Calculated properties

We ran MACE-MPA-0 (machine-learned potential) on rhombohedral Sn2Ru3Nb2 (No. 160) and found that its ΔH_f is -0.30 eV atom⁻¹.
We ran MACE-MPA-0 (machine-learned potential) on orthorhombic NaIO3 (No. 31) (remark: doubtful: it relaxed to a cell whose proportions differ from the given one's by over 8%) and found that its ΔH_f is -1.07 eV atom⁻¹. In experiments on NaIO3 (Pnma), the formation enthalpy is -0.9987 eV/atom (298.15 K, National Bureau of Standards evaluation of thermochemical measurements).
We ran r²SCAN+D3(BJ) on monoclinic Bi2Ca2O7 (No. 12) and found that its ΔH_f is -1.76 eV atom⁻¹.
When monoclinic Cu3Ag2Ni (No. 10) is calculated with r²SCAN, the ΔH_f is 0.15 eV atom⁻¹.